Simulation summary

Compound	Symmetry	Case	Theory	Remark	Result	lab value
rhombohedral MnCsCl3	R-3m	-	DFT (PBEsol)	not the ground state	volume 27 Å³/atom	volume = 27.94 Å³/atom (diffraction)
BaPbZrNbO6	P42/mmc	-	DFT (PBE)	-	density of states within about 0.4 eV of the Fermi level 0.267 states/eV per atom	-
Ge2CO2	I-4m2	-1.6% biaxial strain in the (001) plane	DFT-LDA	-	computed smallest direct gap 1.823 eV	-
orthorhombic MnPtLi2F7	Imma	-	PBE+U	-	net moment 0.4 μB/atom	-